Computed values

Within MS2, rock salt barium selenide is found to have a lattice constant a of 6.623 Å. Experimentally, it has a = 6.59 Å (powder, X-ray diffraction).

Within PBE+D3, orthorhombic PbCuAsS$_{3}$ (Pmn2$_{1}$) is found to have a volume of 21.9 Å³/atom. In the lab, it shows a volume of 22.44 Å³/atom (diffraction).